Computed values

* BeZnO<sub>2</sub> in I-42d: DD-r²SCANH with spin-orbit coupling calculated band gap 6.01 eV
* Zn<sub>4</sub>MgTe<sub>5</sub>(11-20) surface in P3m1: r²SCAN+rVV10 ionization potential 5.58 eV
* GaBa<sub>2</sub>GeN in P2<sub>1</sub>/m: DFT (r2SCAN) volume 27.0 Å³ per atom [measured: volume = 26.90 Å³/atom (diffraction)]
* mu-Co<sub>7</sub>Nb<sub>6</sub>: DFT (r2SCAN) density 8.94 g/cm³, energy above competing phases 37 meV/atom, cohesive energy 5.59 eV/atom, states at Fermi level 0.88 per eV per atom
* ZnMgTe<sub>2</sub> in P-4m2, temperature: 300, mass of: Mg, mass: 9.0: Boltzmann equation in r²SCAN+rVV10, with Mg's mass set to 9 share of the lattice thermal conductivity that is tunnelling between modes at 300 K by the Boltzmann equation in r2SCAN, with one element's mass changed 0.47 %, share of the heat-carrying phonons' scattering that is by four-phonon collisions at 300 K by the Boltzmann equation in r2SCAN, with one element's mass changed 18.2 %, free path beyond which half of the heat is carried at 300 K by the Boltzmann equation in r2SCAN, with one element's mass changed 168.9 nm, lattice thermal conductivity along a at 300 K by the Boltzmann equation in r2SCAN, with one element's mass changed 11.68 W/(m K), lattice thermal conductivity along b at 300 K by the Boltzmann equation in r2SCAN, with one element's mass changed 11.68 W/(m K), lattice thermal conductivity along c at 300 K by the Boltzmann equation in r2SCAN, with one element's mass changed 10.15 W/(m K)
* SnPtS in Pca2<sub>1</sub>: DFT (r2SCAN) density 9.82 g/cm³, energy above competing phases -100 meV/atom, cohesive energy 4.63 eV/atom [measured: SnPtS (orthorhombic): density = 10.06 g/cm³ (X-ray density)]
* BaCdGeTe4 in Ama2: r²SCAN+rVV10 shear modulus 13 GPa, Young's modulus 33 GPa
* CuBiO<sub>2</sub> in P2<sub>1</sub>/m: HSE06+D3 volume 15.6 Å³ per atom